According to r2SCAN meta-GGA, the (11-20) BaPdGe2 surface in R-3m (film thickness 8.6 Å) has an average nearest-neighbour interatomic distance of 2.756 Å, a film thickness (nucleus to nucleus) of 6.930 Å and a min. internuclear distance of 2.514 Å.

Experiment gives undoped Cu2SiS3 (Cc) a band gap of 2.56 eV (powder). At the HSE06+SOC level, a B substitutional on Si in Cu2SiS3 in Cmc21 (substituted fraction x = 1/6) (remark: doubtful: the k-mesh, or the interpolation on it, may be too coarse) shows a computed largest energy gap near the Fermi level of 1.990 eV.

According to r2SCAN meta-GGA, the (100) TaNb6Mo2 surface in C2/m (film thickness 19.5 Å) has a work function Φ of 3.78 eV.

According to HSE03, the (11-20) SrHgSn surface in P63mc (film thickness 4.9 Å) (remark: doubtful: it includes the strain energy of another functional's geometry) has a γ_surf of 0.70 J/m2.